compound	space group	case	method	remark	result	experimental value
B₄BaPt₄ (001)	I4/m, no. 87	7.0 Å slab	HISS	doubtful: the cells may differ in a second way, such as a distortion that only some of them made, so their differences needn't come from the stated change	density of states within about 0.2 eV of the Fermi energy 0.126 states/eV per atom	-
C₂Hf₃N₃Zr₂ (110)	I4mm, no. 107	6.8 Å slab	DFT-r2SCAN	-	density of states within about 0.2 eV of the Fermi energy 0.224 states/eV per atom	-
Au₃MgZr₂	-	slab cut parallel to the (101) plane, ~12 Å thick ({301} of the parent tetragonal lattice), outermost Au replaced by Hg	vdW-DF-C09	-	density of states within about 0.2 eV of the Fermi energy 0.805 states/eV per atom	-
V2W5	C2/m	(001) surface, 13.7 Å film	DFT-r2SCAN	-	density of states within about 0.2 eV of the Fermi energy 0.629 states/eV per atom	-
NiSn₃ (0001)	P6₃/m, no. 176	7.9 Å slab	DFT-PBEsol	doubtful	density of states within about 0.2 eV of the Fermi energy 0.561 states/eV per atom	-
AlY₄Zn₃ (101̄0)	R3̄m, no. 166	7.2 Å slab	DFT-HSE06	-	density of states within about 0.2 eV of the Fermi energy 0.736 states/eV per atom	-
In₂La₃Zn	P4/mmm, no. 123	-	BLYP	-	density of states within about 0.2 eV of the Fermi energy 0.915 states/eV per atom	-
Co₃PtRh	-	slab cut parallel to the (112̄0) plane, around 8 Å in thickness	HISS	-	density of states within about 0.2 eV of the Fermi energy 0.194 states/eV per atom; DOS spin polarization near E_F 26.09 %; largest on-site spin moment 2.343 Bohr magnetons	-
Bi₂GaIn (110)	I4̄2d, no. 122	6.9 Å slab	DFT-PBEsol	-	density of states within about 0.2 eV of the Fermi energy 0.124 states/eV per atom	-
InSr₃Zn (001)	Cmcm, no. 63	8.5 Å slab	DFT-PBEsol	-	density of states within about 0.2 eV of the Fermi energy 0.821 states/eV per atom	-
CuGaZn₃ (010)	Cmcm, no. 63	23.0 Å slab	HISS	-	density of states within about 0.2 eV of the Fermi energy 0.210 states/eV per atom	-
AsNiTi₂ (010)	P2₁/m, no. 11	7.1 Å slab	DFT-r2SCAN	-	density of states within about 0.2 eV of the Fermi energy 1.030 states/eV per atom	-
WPt2Ni2	C2/m	(110) surface, 9.5 Å film	BEEF-vdW	-	density of states within about 0.2 eV of the Fermi energy 0.846 states/eV per atom	-
CoFePd₂	I4/mmm, no. 139	-	DFT-r2SCAN	-	density of states within about 0.2 eV of the Fermi energy 0.440 states/eV per atom; mean Fermi speed 5.316 10⁵ m/s; DOS spin polarization near E_F -40.29 %; largest on-site spin moment 3.264 Bohr magnetons	-
HfTiCu3	P4/nmm	(100) surface, 6.3 Å film	DFT-PBEsol	-	density of states within about 0.2 eV of the Fermi energy 0.876 states/eV per atom	-
Al₂CoTi (112̄0)	R3m, no. 160	7.1 Å slab	DFT-PBEsol	-	density of states within about 0.2 eV of the Fermi energy 0.891 states/eV per atom	-
Ag₅Sc₄Zr	P4/mmm, no. 123	-	DFT (LDA)	-	density of states within about 0.2 eV of the Fermi energy 0.994 states/eV per atom	-
IrNiSi	F4̄3m, no. 216	-	DFT-HSE06	-	density of states within about 0.2 eV of the Fermi energy 0.323 states/eV per atom; mean Fermi speed 8.883 10⁵ m/s	-
LaRh2Si2N	I4/mmm	(100) surface, 4.0 Å film	SOGGA	-	density of states within about 0.2 eV of the Fermi energy 0.554 states/eV per atom	-
FePd2Ni6	C2/m	(001) surface, 10.8 Å film	DFT-HSE06	doubtful: the run may have ended in a false, metastable or unconverged electronic or spin state	density of states within about 0.2 eV of the Fermi energy 0.261 states/eV per atom; DOS spin polarization near E_F -21.19 %; largest on-site spin moment 3.563 Bohr magnetons	-
NbPTa₂ (010)	Cmcm, no. 63	4.8 Å slab	DFT-r2SCAN	-	density of states within about 0.2 eV of the Fermi energy 1.044 states/eV per atom	-
LaFe2PN	Cmcm	(100) surface, 3.7 Å film	r²SCAN+rVV10	-	density of states within about 0.2 eV of the Fermi energy 0.657 states/eV per atom	-
Ca2PtP	Amm2	(010) surface, 8.6 Å film	DFT-PBEsol	-	density of states within about 0.2 eV of the Fermi energy 0.532 states/eV per atom	-
Al₃CoCu₂ (112̄0)	P3m1, no. 156	4.1 Å slab	DFT-PBEsol	-	density of states within about 0.2 eV of the Fermi energy 0.669 states/eV per atom; DOS spin polarization near E_F -31.52 %; largest on-site spin moment 1.388 Bohr magnetons	-
AlSb₂Ti₈ (001)	C2/m, no. 12	12.7 Å slab	HISS	-	density of states within about 0.2 eV of the Fermi energy 0.584 states/eV per atom	-
InPd₂Ti₂ (100)	P4/mbm, no. 127	7.4 Å slab	DFT (LDA)	-	density of states within about 0.2 eV of the Fermi energy 1.242 states/eV per atom	-
Fe3Pd5	P4/mmm	(110) surface, 7.6 Å film	DFT-HSE06	-	density of states within about 0.2 eV of the Fermi energy 0.334 states/eV per atom; DOS spin polarization near E_F -36.83 %; largest on-site spin moment 3.539 Bohr magnetons	-
CsGaP	Immm	-	DFT-r2SCAN	-	density of states within about 0.2 eV of the Fermi energy 0.220 states/eV per atom	-
Fe₃Pt₄Ti₂ (001)	C2/m, no. 12	23.0 Å slab	BEEF-vdW	doubtful	density of states within about 0.2 eV of the Fermi energy 0.840 states/eV per atom; DOS spin polarization near E_F -25.62 %; largest on-site spin moment 2.948 Bohr magnetons	-
FePt (iron platinum)	C2/m, no. 12	-	OFR2	-	density of states within about 0.2 eV of the Fermi energy 0.679 states/eV per atom; mean Fermi speed 3.874 10⁵ m/s; DOS spin polarization near E_F -49.49 %; largest on-site spin moment 2.954 Bohr magnetons	FePt (P4/mmm): ordered moment 2.8 μB (for Fe, by neutron diffraction, on a bulk sample)
Ti₂W (010)	P2₁/m, no. 11	11.2 Å slab	DFT-r2SCAN	-	density of states within about 0.2 eV of the Fermi energy 1.215 states/eV per atom	-
MgZr2Rh	P4mm	(110) surface, 9.1 Å film	DFT-r2SCAN	-	density of states within about 0.2 eV of the Fermi energy 0.754 states/eV per atom	-